Simulation summary

Task: estimate the DFT (PBEsol) result for the (110) surface of VCo8 (space group I4/mmm) (15.7 Å film) (remark: doubtful).
Answer: γ_surf 3.0 J/m^2

Q: What does r2SCAN+SOC give for Hf₄GeC₂Bi (space group P6̄m2)?
A: The electronic density of states near the Fermi level (within about 0.2 eV) is 0.418 states/eV per atom.

Q: What does MS1 give for N at the S position (N_S) (site 1 of 3) in Ta₄MoS₃Se₇ (space group Cm) (1-in-9 replacement) (remark: doubtful: it includes the strain energy of another functional's geometry)?
A: The energy of substitution is 1.4 eV.

Q: What does MEAM (force field) give for the (110) surface of MoPt (space group Pmma) (5.8 Å film)?
A: The γ_surf is 2.7 J/m^2.

Task: estimate the r2SCAN meta-GGA result for RbCaCO₃F (space group P6̄m2).
Answer: mean atomic volume 15 Å³ per atom
Measurements on RbCaCO3F (P-62m) find a volume of 15.51 Å³/atom (293 K, diffraction).

Q: What does r2SCAN meta-GGA give for Ti₄NbRu₅ (110) (space group P4/mmm) (8.7 Å slab)?
A: The average nearest-neighbour interatomic distance is 2.585 Å, the geometric slab thickness excluding atomic radii is 6.878 Å and the min. internuclear distance is 2.488 Å.

Task: estimate the r2SCAN meta-GGA result for Mg₆Ir (space group Cmcm).
Answer: electronic density of states near the Fermi level (within about 0.4 eV) 0.422 states/eV per atom

Task: estimate the r2SCAN meta-GGA result for Ni₄In₂SnBi₅ (space group P4̄2m).
Answer: ρ_calc 9.990 g cm⁻³, average nearest-neighbour interatomic distance 2.789 Å, length of lattice vector a 6.449 Å, lattice parameter c 6.506 Å, Sn–neighbour distance averaged over the 4 closest atoms 2.765 Å and Bi–neighbour distance averaged over the 4 closest atoms 2.802 Å

Task: estimate the HSE06 hybrid DFT result for Se at the Te position (Se_Te) in TaSiTe (space group P4/nmm) (1-in-8 replacement) (remark: doubtful: it includes the strain energy of another functional's geometry).
Answer: energy of substitution -0.6 eV

Task: estimate the r2SCAN+rVV10 result for Pb at the Ti position (Pb_Ti) in ordered TiW₀.₅Mo₀.₅Se₄ (space group Imm2) (1-in-4 replacement) (remark: doubtful: it includes the strain energy of another functional's geometry).
Answer: energy of substitution 4.8 eV

Q: What does SOGGA give for Pt₃Au₂ (space group C2/m)?
A: The electronic density of states near the Fermi level (within about 0.4 eV) is 0.963 states/eV per atom.

Task: estimate the HISS result for a (0001) film of Ru2Co5 (about 14 Å thick ({111} on the underlying cubic axes), with Ir for the outermost Ru).
Answer: magnetic moment 1.7 μB per atom

Task: estimate the DFT-LDA result for Sr₅Bi₂O₂ (space group P4/mmm) (remark: doubtful: it includes the strain energy of another functional's geometry).
Answer: formation enthalpy -1.9 eV atom⁻¹

Task: estimate the r2SCAN meta-GGA result for the (100) surface of GeTe (space group P4/m) (11.1 Å film).
Answer: γ_surf 0.1 J/m^2

Q: What does DFT (PBEsol) give for ordered Cd₀.₈Hg₀.₂Se (112̄0) (space group R3m) (4.3 Å slab)?
A: The valence band maximum below the vacuum level is 5.6 eV.

Q: What does r2SCAN-L give for ordered Ba₀.₅Sr₀.₂₅Ca₀.₂₅Se (space group P2/m)?
A: The direction-averaged hole mass m_h (harmonic mean) is 0.557 m₀.

Task: estimate the r2SCAN meta-GGA result for S at the Se position (S_Se) in 2H-niobium diselenide (1-in-16 replacement) (remark: doubtful: it includes the strain energy of another functional's geometry).
Answer: energy of substitution -0.5 eV

Q: What does DFT (PBEsol) give for ordered AlP₀.₆As₀.₄ (010) (space group Cm) (3.9 Å slab)?
A: The valence band maximum below the vacuum level is 5.9 eV.

Q: What does HSE06 hybrid DFT give for a neutral C vacancy in Ti2VCN2 (space group I4/mmm) (30-atom cell, from the pure elements) (remark: doubtful: it includes the strain energy of another functional's geometry)?
A: The ΔE_f is 0.1 eV.

Task: estimate the PET-OMAD-S+D3(BJ) (machine-learned potential) result for MgCaO2 (space group Pmmn).
Answer: K_0 138 GPa

Task: estimate the HISS result for the (001) surface of CdSnGe2O6 (space group C2/c) (7.9 Å film) (remark: doubtful: it includes the strain energy of another functional's geometry).
Answer: γ_surf 0.9 J/m^2

Q: What does DFT (PBEsol) give for Hf₂FeCu (110) (space group P4/mmm) (6.6 Å slab) (remark: doubtful)?
A: The electronic density of states near the Fermi level (within about 0.2 eV) is 0.828 states/eV per atom.

Task: estimate the r2SCAN meta-GGA result for Lu₂ScCuO₆ (space group P1̄).
Answer: effective mass of electrons 1.58 m₀

Task: estimate the r2SCAN meta-GGA result for IST (space group C2/m).
Answer: electronic density of states near the Fermi level (within about 0.4 eV) 0.277 states/eV per atom

Task: estimate the HSE06 hybrid DFT result for Hf₂ZrN₂ (space group R3m).
Answer: calculated energy gap 0.0 eV

Task: estimate the AK13 result for Re substituting for Ag in AgNCO (space group P21/m) (1 in 8).
Answer: total magnetic moment per cell 4 μB and maximum atom-resolved spin moment 3.441 μB

Task: estimate the DFT (PBEsol) result for Mn at the Mo position (Mn_Mo) (next to 9 Ge) in TaMo₃Ge₇Si (space group Pm) (1-in-6 replacement).
Answer: energy of substitution 0.7 eV

Q: What does DFT (PBEsol) give for Pd5Ag4Zn (space group P4/mmm)?
A: The K_0 is 157 GPa.

Task: estimate the r2SCAN+D3(BJ)-ATM result for neutral Sn on the Ge site (Sn_Ge) (site 2 of 2) in ordered Sn₀.₅Ge₀.₂Si₀.₃ (space group Imm2) (periodic cell with 30 atoms).
Answer: electronic density of states near the Fermi level (within about 0.4 eV) 0.090 states/eV per atom

Q: What does MS-B86bl give for CaPdAs₂ (001) (space group Cmcm) (6.9 Å slab)?
A: The electronic density of states near the Fermi level (within about 0.2 eV) is 0.494 states/eV per atom.

Q: What does TM give for a (001) film of Ni4ZnO5 (about 7 Å thick ({110} on the underlying cubic axes), with Co for the outermost Ni)?
A: The electronic density of states near the Fermi level (within about 0.2 eV) is 0.426 states/eV per atom, the degree of spin polarisation around E_F is -52.10 % and the maximum atom-resolved spin moment is 2.519 μB.

Task: estimate the PET-MAD-S 1.6 (machine-learned potential) result for silver gallium telluride (space group R3m).
Answer: formation enthalpy -0.3 eV atom⁻¹
Measurements on AgGaTe2 (I-42d) find a formation enthalpy of -140.2 kJ/mol.